Computed values

HSE06 gives rhombohedral Al$_{4}$GaAs$_{5}$ [R3m, #160] a calculated band gap E$_{g}$ of 2.03 eV. PBE gives HfZrO4 [Pmmn] (+2% uniaxial strain along [010]) a unit cell dimension a of 3.680 Å, a cell length b of 3.565 Å, a unit-cell parameter c of 10.48 Å, a ρ$_{calc}$ of 8.057 g/cm³, a mean nearest-neighbor separation of 2.075 Å and a minimum first-shell coordination distance d$_{min}$ of Zr of 2.066 Å. PBE gives hexagonal Co$_{3}$YB$_{2}$ [P6/mmm, #191] (+2% (0001) biaxial strain) a calculated band gap E$_{g}$ of 0.00 eV. As measured, unstrained Co3YB2 (P6/mmm) has a band gap of 0 eV (a metal, no gap). PBE gives cubic perovskite potassium zinc fluoride (remark: without LO-TO splitting) a highest phonon wavenumber at q = 0 (without LO–TO splitting) of 387 cm^-1. As measured, it has a highest zone-centre phonon of 408 cm⁻¹ (at room temperature, by infrared reflectivity, on a single crystal). LDA gives gamma′-Fe$_{4}$C a net magnetic moment μ of 1.59 Bohr magnetons per atom. HSE03 predicts that rhombohedral Mg$_{2}$GeZnO$_{4}$ [R3m, #160] (lattice parameters set to Mg$_{2}$CdZnO$_{4}$ values) has a calculated band gap E$_{g}$ of 2.50 eV. vdW-DF-cx predicts that tetragonal LiSbO$_{2}$ [P4mm, #99] (remark: doubtful: it relaxed to a cell whose proportions differ from the given one's by over 8%; without LO-TO splitting) has a highest phonon wavenumber at q = 0 (without LO–TO splitting) of 533 cm^-1. SevenNet-l3i5 (machine-learned potential) predicts that rhombohedral SnCdMgGeO$_{6}$ [R3, #146] has an atomic volume of 11.7 A^3/atom. PBE gives orthorhombic GeSiO$_{4}$ [Cmmm, #65] (ε_[100] = +2.4%, uniaxial) (remark: without LO-TO splitting) a highest phonon wavenumber at q = 0 (without LO–TO splitting) of 830 cm^-1. MACE-MPA-0 (machine-learned potential) gives tetragonal Pd$_{3}$Co$_{3}$Mn$_{2}$ [P$\bar{4}$m2, #115] a K$_{0}$ of 157 GPa. PBEsol predicts that TaMo2B6 [P6/mmm] has a DOS within ~0.2 eV of E$_{F}$ of 0.486 states/eV per atom. PET-OMat-S (machine-learned potential) predicts that Ti2NbCN2 [I4mm] (remark: without LO-TO splitting) has a highest phonon wavenumber at q = 0 (without LO–TO splitting) of 669 cm^-1.